Calculated properties

Formula  Symmetry  System  observed  Theory  Remark  Volume [Å³/atom]
ZrSn3Se8  Cm  -  -  r2SCAN+D3(BJ)  -  26
Na2CaHfTe4  P2/m  -  -  HSE  -  31
tetragonal rutile VO2  -  -  volume = 9.77 Å³/atom (diffraction)  SevenNet-0 (machine-learned potential)  doubtful: it relaxed to a cell whose proportions differ from the given one's by over 8%  10
Sc6Ni2Ga3Sn  I4mm  -  -  r²SCAN  -  18
Nb2NiAl3  P63/mmc  +1.2% biaxial strain in the (10-10) plane  -  r²SCAN  -  15
HfGeO4  Cmmm  -  HfGeO4 (I41/a): volume = 10.34 Å³/atom (diffraction)  rev-vdW-DF2  -  11
MgCN2  R-3m  -0.5% biaxial strain in the (11-20) plane  -  r²SCAN  -  11
MgCd3Te4  R3m  -  -  HSE  -  35
Co3PtNi2  I41/amd  +1.2% biaxial strain in the (001) plane  -  GGA-PBEsol  -  11
Ba6Bi3S2  I4/mmm  -  -  MACE-MPA-0 (machine-learned potential)  -  46
Pt6GeSi2  Cmmm  -  -  r²SCAN  -  16
EuLiP  P63/mmc  -  -  SCAN+rVV10  -  20
HfCuIr2Co2Al2  P-4m2  -3% biaxial strain in the (001) plane  -  r²SCAN  -  13
NO2  P-1  at 3 GPa  NO2 (P21/c) at ambient pressure: volume = 13.54 Å³/atom (228 K, diffraction)  LDA  -  10
GeBi2S4  I-4m2  -  -  PET-OMAD-S (machine-learned potential)  -  24
gupeiite (Fe3Si)  -  -  volume = 11.34 Å³/atom (diffraction)  r2SCAN+rVV10  -  11
Sc2Rh4PbAl  P4/mmm  -  -  rev-vdW-DF2  -  16
wurtzstannite Cu2ZnGeS4  -  +1.6% uniaxial strain along [010]  -  MACE-MPA-0+D3(BJ) (machine-learned potential)  -  18
HfFeSi  P4/nmm  -  -  MACE-MPA-0 (machine-learned potential)  -  15
Sc3AsS3  Cm  -  -  r²SCAN  -  29
Nb4Mo3Ni2  P-3m1  -1.5% uniaxial strain along [1-100]  -  SevenNet-l3i5 (machine-learned potential)  -  16
Fe3Co2Pt6Ni  Amm2  at 3 GPa  -  GGA-PBEsol  -  13
CaRhFeAsP  Imm2  -  -  LDA  doubtful: it relaxed to a cell whose proportions differ from the given one's by over 8%  15
SrCu6F8  R-3  +2.25% biaxial strain in the (0001) plane  -  GGA-PBEsol  -  12